Hf2Ni (I4/mcm, #140) was studied in DFT (PBEsol), where its N(E) within ~0.2 eV of E_F equals 0.976 states/eV per atom, its Drude plasma energy ħω_p averaged over directions equals 2.316 eV, its ω_p (basal plane) equals 2.265 eV, its Drude ħω_p (c-axis component) equals 2.414 eV, its direction-averaged ρλ equals 19.89 10⁻¹⁶ Ω m² and its basal-plane ρλ equals 20.18 10⁻¹⁶ Ω m².
Within revPBE, L12 ScAl3 (Pm-3m) is found to have a N(E) within ~0.2 eV of E_F of 0.345 states/eV per atom and a mean Fermi speed of 6.912 10⁵ m/s.
Within DFT-LDA, Ti2Ga (P63/mmc, #194) is found to have a N(E) within ~0.2 eV of E_F of 1.186 states/eV per atom.
WGe2Ru (Fm-3m, #225) was studied in DFT (PBEsol), where its N(E) within ~0.2 eV of E_F equals 1.115 states/eV per atom, its mean Fermi speed equals 3.582 10⁵ m/s, its Hill-averaged shear modulus G_H equals 50.34 GPa, its polycrystalline Young's modulus (Hill) equals 140.6 GPa, its elastic constant C11 equals 332.2 GPa and its elastic constant C12 equals 172.9 GPa.
Within DFT (PBEsol), B1 lanthanum monotelluride (3 GPa) is found to have a N(E) within ~0.2 eV of E_F of 0.645 states/eV per atom, a mean Fermi speed of 6.814 10⁵ m/s, a Drude plasma energy ħω_p averaged over directions of 5.162 eV and a direction-averaged ρλ of 13.29 10⁻¹⁶ Ω m².
HfZrTi2N4 (I-4m2, #119) was studied in DFT (PBE), where its N(E) within ~0.2 eV of E_F equals 0.406 states/eV per atom.
Within DFT (PBEsol), ZrVC2 (R-3m, #166) is found to have a N(E) within ~0.2 eV of E_F of 0.432 states/eV per atom, a mean Fermi speed of 4.094 10⁵ m/s, a Drude plasma energy ħω_p averaged over directions of 4.505 eV, an ω_p (basal plane) of 4.167 eV, a Drude ħω_p (c-axis component) of 5.116 eV and a direction-averaged ρλ of 11.31 10⁻¹⁶ Ω m².
Within DFT (PBEsol), B2 ScRu (Pm-3m, #221) (+1% isotropic strain within the (001) plane) is found to have a N(E) within ~0.2 eV of E_F of 0.913 states/eV per atom, a mean Fermi speed of 5.235 10⁵ m/s, a Drude plasma energy ħω_p averaged over directions of 7.402 eV, an ω_p (basal plane) of 7.364 eV, a Drude ħω_p (c-axis component) of 7.479 eV and a direction-averaged ρλ of 6.402 10⁻¹⁶ Ω m².
Within MS2, B2 LiAg is found to have a N(E) within ~0.2 eV of E_F of 0.295 states/eV per atom.
TiNbCN (R3m, #160) was studied in r2SCAN meta-GGA, where its N(E) within ~0.2 eV of E_F equals 0.339 states/eV per atom, its mean Fermi speed equals 6.405 10⁵ m/s, its Drude plasma energy ħω_p averaged over directions equals 6.516 eV, its ω_p (basal plane) equals 7.162 eV, its Drude ħω_p (c-axis component) equals 4.977 eV and its direction-averaged ρλ equals 8.528 10⁻¹⁶ Ω m².
Within r2SCAN meta-GGA, WMoN (R3m, #160) (with the lattice vectors of TaMoN) is found to have a N(E) within ~0.2 eV of E_F of 0.548 states/eV per atom, a mean Fermi speed of 3.802 10⁵ m/s, a Drude plasma energy ħω_p averaged over directions of 4.305 eV, an ω_p (basal plane) of 4.623 eV, a Drude ħω_p (c-axis component) of 3.586 eV and a direction-averaged ρλ of 11.73 10⁻¹⁶ Ω m².
Within DFT-LDA, TaIr2Al (P4/mmm, #123) is found to have a N(E) within ~0.2 eV of E_F of 0.412 states/eV per atom and a mean Fermi speed of 7.266 10⁵ m/s.
Zr4CN3 (Pm-3m, #221) was studied in revPBE, where its N(E) within ~0.2 eV of E_F equals 0.301 states/eV per atom.
Within DFT (PBEsol), L12 TiPd3 (remark: doubtful) is found to have a N(E) within ~0.2 eV of E_F of 0.324 states/eV per atom.
Within DFT (PBE), B2 SrCd (under +3.38% shear between [001] and [110]) is found to have a N(E) within ~0.2 eV of E_F of 0.685 states/eV per atom and a mean Fermi speed of 5.742 10⁵ m/s.
Within r2SCAN meta-GGA, hcp yttrium is found to have a N(E) within ~0.2 eV of E_F of 1.865 states/eV per atom, a Drude plasma energy ħω_p averaged over directions of 3.926 eV, an ω_p (basal plane) of 3.229 eV, a Drude ħω_p (c-axis component) of 5.038 eV, a direction-averaged ρλ of 10.76 10⁻¹⁶ Ω m² and a basal-plane ρλ of 16.37 10⁻¹⁶ Ω m².
Within r2SCAN meta-GGA, Ti2CGa (P63/mmc, #194) (with the lattice vectors of Ti2CSn) is found to have a N(E) within ~0.2 eV of E_F of 0.333 states/eV per atom.
Lu3PbC (Pm-3m, #221) (with the lattice vectors of Sc3PbC) was studied in DFT (PBEsol), where its N(E) within ~0.2 eV of E_F equals 0.335 states/eV per atom.
Within r2SCAN meta-GGA, rock-salt HfN (Fm-3m) is found to have a N(E) within ~0.2 eV of E_F of 0.298 states/eV per atom, a mean Fermi speed of 11.13 10⁵ m/s, a Drude plasma energy ħω_p averaged over directions of 9.344 eV and a direction-averaged ρλ of 6.582 10⁻¹⁶ Ω m². Measurements on HfN (Fm-3m) find a plasma energy of 8.09 eV (film, 295 K, Drude-Lorentz fit to published optical spectra).
CuRh (P-3m1, #164) (with the lattice vectors of RuRh) was studied in r2SCAN meta-GGA, where its N(E) within ~0.2 eV of E_F equals 1.162 states/eV per atom, its mean Fermi speed equals 3.225 10⁵ m/s, its Drude plasma energy ħω_p averaged over directions equals 6.018 eV, its ω_p (basal plane) equals 6.297 eV, its Drude ħω_p (c-axis component) equals 5.417 eV and its direction-averaged ρλ equals 7.161 10⁻¹⁶ Ω m².
cubic tantalum carbide was studied in DFT-LDA, where its N(E) within ~0.2 eV of E_F equals 0.310 states/eV per atom, its mean Fermi speed equals 9.637 10⁵ m/s, its Hill-averaged shear modulus G_H equals 235.7 GPa, its polycrystalline Young's modulus (Hill) equals 580.3 GPa, its elastic constant C11 equals 805.6 GPa and its elastic constant C12 equals 136.3 GPa. Measurements on it find a shear modulus of 220 GPa (B1, 300 K), a Young's modulus of 560 GPa, a C11 of 595 GPa (B1, single crystal, ultrasonics) and a C12 of 150 GPa (B1, single crystal, neutron data).
alpha-diplatinum silicide (7.5 GPa) was studied in DFT (PBEsol), where its N(E) within ~0.2 eV of E_F equals 0.249 states/eV per atom, its mean Fermi speed equals 10.36 10⁵ m/s, its Hill-averaged shear modulus G_H equals 75.01 GPa, its polycrystalline Young's modulus (Hill) equals 205.8 GPa, its elastic constant C11 equals 358.7 GPa and its elastic constant C12 equals 251.0 GPa.
Within DFT (PBEsol), Ca3SiN (Pm-3m, #221) (with the lattice vectors of Ca3GeN) is found to have a N(E) within ~0.2 eV of E_F of 0.761 states/eV per atom, a Drude plasma energy ħω_p averaged over directions of 2.841 eV and a direction-averaged ρλ of 18.59 10⁻¹⁶ Ω m².
Within DFT (PBE), bcc vanadium is found to have a N(E) within ~0.2 eV of E_F of 1.799 states/eV per atom and a mean Fermi speed of 3.898 10⁵ m/s.